InAlPSb (space group P3m1) by PET-OMat-S (machine-learned potential) (remark: without LO-TO splitting) -> highest zone-center phonon 395 cm-1
Na3Cl2Br (space group I4/mmm), +1% isotropic strain within the (110) plane by PBEsol (remark: without LO-TO splitting) -> highest zone-center phonon 193 cm-1
bct Si (space group I4/mmm) by GFN1-xTB (tight binding) (remark: without LO-TO splitting) -> highest zone-center phonon 467 cm-1 [experiment: Si (Fd-3m): highest zone-centre phonon 520 cm⁻¹ (Raman scattering)]
TiCo (space group Pm-3m) by MEAM (force field) (remark: without LO-TO splitting) -> highest zone-center phonon 307 cm-1
ordered Sn0.5Ge0.5 (space group P6_3mc), +1.2% isotropic strain within the (11-20) plane by GFN1-xTB (tight binding) (remark: without LO-TO splitting) -> highest zone-center phonon 233 cm-1
MnFePt6 (space group P4/mmm) by PET-OMat-S (machine-learned potential) (remark: without LO-TO splitting) -> highest zone-center phonon 199 cm-1
Hg2Bi (space group P6/mmm) by PBE (remark: without LO-TO splitting) -> highest zone-center phonon 58 cm-1
Ti3WCo8 (space group R3m) by PET-OMat-S (machine-learned potential) (remark: without LO-TO splitting) -> highest zone-center phonon 374 cm-1
Hf2Ag (space group I4/mmm) by PBEsol (remark: without LO-TO splitting) -> highest zone-center phonon 160 cm-1
TiAl3 (space group Cmmm) by EAM (force field) (remark: without LO-TO splitting) -> highest zone-center phonon 299 cm-1
MgGeN2 (space group R3m) by PET-OMat-S (machine-learned potential) (remark: without LO-TO splitting) -> highest zone-center phonon 784 cm-1
Al3PAsSb (space group P3m1), +1.5% shear strain between [0001] and [11-20] by PET-OMAD-S (machine-learned potential) (remark: without LO-TO splitting) -> highest zone-center phonon 415 cm-1
Tl2HgBiF6 (space group Fm-3m) by PET-MAD-S 1.6 (machine-learned potential) (remark: without LO-TO splitting) -> highest zone-center phonon 454 cm-1
AlPO4 (space group I-4), -0.75% biaxial strain in the (001) plane by PBEsol (remark: without LO-TO splitting) -> highest zone-center phonon 1087 cm-1
InOF (space group Fddd) by r2SCAN+rVV10 (remark: without LO-TO splitting) -> highest zone-center phonon 620 cm-1
tetragonal HfO2, -1% isotropic strain within the (110) plane by PBEsol (remark: without LO-TO splitting) -> highest zone-center phonon 681 cm-1 [experiment: unstrained HfO2 (P21/c): highest zone-centre phonon 773 cm⁻¹ (Raman scattering)]
rock-salt SnTe (space group Fm-3m), -1.5% biaxial strain in the (001) plane by SevenNet-0 (machine-learned potential) (remark: without LO-TO splitting) -> highest zone-center phonon 39 cm-1 [experiment: unstrained SnTe (rock salt, Fm-3m): zone-centre TO phonon 3.2 meV (4 K)]
HfZrCN (space group P4/mmm), under 1.5 GPa pressure by PET-MAD-S 1.6 (machine-learned potential) (remark: without LO-TO splitting) -> highest zone-center phonon 503 cm-1
MoS2, sheet, +0.8% uniaxial strain in its plane, at right angles to a shortest lattice vector by LDA (remark: without LO-TO splitting) -> highest zone-center phonon 477 cm-1
KCdI3 (space group Pm-3m) by CHGNet 0.3.0 (machine-learned potential) (remark: without LO-TO splitting) -> highest zone-center phonon 86 cm-1
ordered Ge0.75Si0.25 (space group C2/m), -3% biaxial strain in (001), no Poisson relaxation by Tersoff (force field) (remark: without LO-TO splitting) -> highest zone-center phonon 542 cm-1
Al2NP (space group P3m1) by r2SCAN (remark: without LO-TO splitting) -> highest zone-center phonon 665 cm-1
PbMgSSe (space group R3m) by PET-OMAD-S (machine-learned potential) (remark: without LO-TO splitting) -> highest zone-center phonon 332 cm-1
rutile SnO2 by rigid-ion Morse (force field) (remark: without LO-TO splitting) -> highest zone-center phonon 857 cm-1 [experiment: highest zone-centre phonon 776 cm⁻¹ (rutile, B2g Raman)]